Hg$_3$PbS$_4$ (#215) was studied in PET-OMAD-S (machine-learned potential), where its shear modulus (Hill average) equals 6.86 GPa, its Young's modulus (Hill average) equals 19.74 GPa, its highest zone-centre vibration of the computed cell equals 261.4 cm⁻¹, its Poisson's ratio (Hill average) equals 0.439, its longitudinal speed of sound in a polycrystal equals 2.991 km/s and its transverse speed of sound in a polycrystal equals 0.984 km/s. Within DFT (LDA), BiSb7 (R3m) is found to have a shear modulus (Hill average) of 26.96 GPa, a Young's modulus (Hill average) of 67.05 GPa, a highest zone-centre vibration of the computed cell of 151.1 cm⁻¹, an energy of mixing from Bi and Sb in the R-3m structure of 3.609 meV/atom, a Poisson's ratio (Hill average) of 0.243 and a longitudinal speed of sound in a polycrystal of 3.316 km/s. Ba2In3Sn (Cm) was studied in PET-OMAD-S (machine-learned potential) (remark: doubtful: it relaxed to a cell whose proportions differ from the given one's by over 8%), where its shear modulus (Hill average) equals 20.40 GPa, its Young's modulus (Hill average) equals 51.00 GPa, its Poisson's ratio (Hill average) equals 0.250, its longitudinal speed of sound in a polycrystal equals 3.073 km/s, its transverse speed of sound in a polycrystal equals 1.775 km/s and its elastic Debye temperature equals 185.7 K. Zr$_2$CO (#51) was studied in SevenNet-0 (machine-learned potential), where its shear modulus (Hill average) equals 69.97 GPa, its Young's modulus (Hill average) equals 183.7 GPa, its Poisson's ratio (Hill average) equals 0.312, its longitudinal speed of sound in a polycrystal equals 6.140 km/s, its transverse speed of sound in a polycrystal equals 3.207 km/s and its elastic Debye temperature equals 456.1 K. In the lab, CaRuO3 (Cmcm) shows a Debye temperature of 607 K (polycrystal, calorimetric, low-temperature heat capacity). Within DFT-r2SCAN, CaRuO3 (Cmcm) is found to have a shear modulus (Hill average) of 91.69 GPa, a Young's modulus (Hill average) of 235.4 GPa, a Poisson's ratio (Hill average) of 0.284, a longitudinal speed of sound in a polycrystal of 7.337 km/s, a transverse speed of sound in a polycrystal of 4.030 km/s and an elastic Debye temperature of 599.1 K. Within DFT-PBEsol, Ga2B4As3Bi3 (P3m1) is found to have a shear modulus (Hill average) of 56.38 GPa, a Young's modulus (Hill average) of 137.3 GPa, an elastic constant C11 of 161.0 GPa, an elastic constant C12 of 43.78 GPa, an elastic constant C13 of 33.07 GPa and an elastic constant C33 of 187.6 GPa. Within MACE-MPA-0 (machine-learned potential), RuCuAl2 (P63mc) is found to have a shear modulus (Hill average) of 54.41 GPa, a Young's modulus (Hill average) of 142.8 GPa, an elastic constant C11 of 236.7 GPa, an elastic constant C12 of 97.73 GPa, an elastic constant C13 of 68.42 GPa and an elastic constant C33 of 205.9 GPa. Within PET-OMat-S (machine-learned potential), PbSiS2Se2 (C2) is found to have a shear modulus (Hill average) of 6.60 GPa, a Young's modulus (Hill average) of 16.45 GPa, a Poisson's ratio (Hill average) of 0.247, a longitudinal speed of sound in a polycrystal of 2.190 km/s, a transverse speed of sound in a polycrystal of 1.270 km/s and an elastic Debye temperature of 133.6 K. In$_2$Ga$_2$Se$_2$STe (#8) was studied in DFT (LDA), where its shear modulus (Hill average) equals 17.12 GPa, its Young's modulus (Hill average) equals 43.26 GPa, its highest zone-centre vibration of the computed cell equals 299.6 cm⁻¹ and its Poisson's ratio (Hill average) equals 0.264. CaSc$_2$O$_4$ (#227) was studied in rigid-ion Morse (force field), where its shear modulus (Hill average) equals 42.29 GPa, its Young's modulus (Hill average) equals 116.0 GPa, its elastic constant C11 equals 181.5 GPa, its elastic constant C12 equals 133.8 GPa, its elastic constant C44 equals 62.04 GPa and its Poisson's ratio (Hill average) equals 0.371. Within SevenNet-l3i5 (machine-learned potential), Gd$_2$La$_2$ON$_3$ (#6) is found to have a shear modulus (Hill average) of 63.19 GPa, a Young's modulus (Hill average) of 164.1 GPa, a highest zone-centre vibration of the computed cell of 438.9 cm⁻¹, a Poisson's ratio (Hill average) of 0.299, a longitudinal speed of sound in a polycrystal of 5.218 km/s and a transverse speed of sound in a polycrystal of 2.796 km/s. Within PET-OMat-S (machine-learned potential), Ga$_3$Al$_3$Sb$_4$As$_2$ (#156) is found to have a shear modulus (Hill average) of 30.81 GPa, a Young's modulus (Hill average) of 76.87 GPa, an elastic constant C11 of 96.74 GPa, an elastic constant C12 of 30.80 GPa, an elastic constant C13 of 23.87 GPa and an elastic constant C33 of 106.3 GPa.